First-principles data

## MgPt2Ni [Cmmm]
AM05 results
remark: without LO-TO splitting
highest Γ-point phonon frequency: 344 1/cm

## ordered Cd0.2Mg0.8S0.2Te0.8 [Imm2]
DFT-PBEsol results
atomic volume: 31.2 Å³ per atom

## ordered PbS0.25Se0.5Te0.25 [R3m]
PET-MAD-S 1.6 (machine-learned potential) results
atomic volume: 30.2 Å³ per atom

## zircon-type BiVO4, under biaxial strain of +1.6% in the (001) plane
DFT-r2SCAN results
elastic strain energy: 4.193 meV per atom
average in-plane stress (σ_xx + σ_yy)/2 (tensile > 0): 2.803 GPa

## ordered Mg0.5Zn0.5Se0.75Te0.25 [Pm]
B1WC results
theoretical band gap: 2.35 eV

## α-Ga2O3 [R-3c], under biaxial strain of -1.2% in the (10-10) plane
r2SCAN+D3(BJ)-ATM results
orientationally averaged electronic relative permittivity ε_r,∞: 3.974
directionally averaged long-wavelength refractive index: 1.994
experimental value: Ga2O3 (R-3c): refractive index 2.01 (film, 269 nm, at 633 nm, spectroscopic ellipsometry); unstrained Ga2O3 (α, corundum, R-3c): electronic permittivity 3.69

## LiYSe2 [R-3m]
DFT-r2SCAN results
atomic volume: 23.1 Å³ per atom

## ordered Al0.25Ga0.75P [P3m1]
DFT-PBEsol results
atomic volume: 20.2 Å³ per atom

## RbMg4Sb3 [P4/mmm]
DFT-PBEsol results
bulk modulus K: 23 GPa

## Ag2Al2Se3Te [C2], -1% biaxial strain in the (001) plane
DFT-HSE06 results
theoretical min. direct gap: 2.218 eV

## In4SbN3 [P-43m]
DFT-HSE06 results
remark: doubtful: it includes the strain energy of another functional's geometry
formation energy: 0.34 eV/atom

## Mg2BeS3 [Cc], +3% [010]/[001] shear strain
DFT-PBEsol results
wavenumber of the lowest-lying optical phonon at the Brillouin zone centre (negative if imaginary): 91.14 1/cm
orientationally averaged electronic relative permittivity ε_r,∞: 4.603
directionally averaged long-wavelength refractive index: 2.146

## ordered In0.5Ga0.25Al0.25As [P3m1]
DFT-r2SCAN results
remark: without LO-TO splitting
highest Γ-point phonon frequency: 361 1/cm

## BeZn3S2Se2 [R3m]
DFT-r2SCAN results
wavenumber of the lowest-lying optical phonon at the Brillouin zone centre (negative if imaginary): 50.67 1/cm
orientationally averaged electronic relative permittivity ε_r,∞: 5.720
directionally averaged long-wavelength refractive index: 2.392
double refraction (n_e − n_o): 0.015

## Cs2HgClBr3 [Immm], under biaxial strain of +0.5% in the (100) plane
DD-r2SCANH results
theoretical min. direct gap: 4.337 eV

## LaScS2 [R3m], at the lattice parameters of LaYS2
DFT-HSE06 results
remark: doubtful
avg. Fermi velocity v_F: 3.295 10⁵ m/s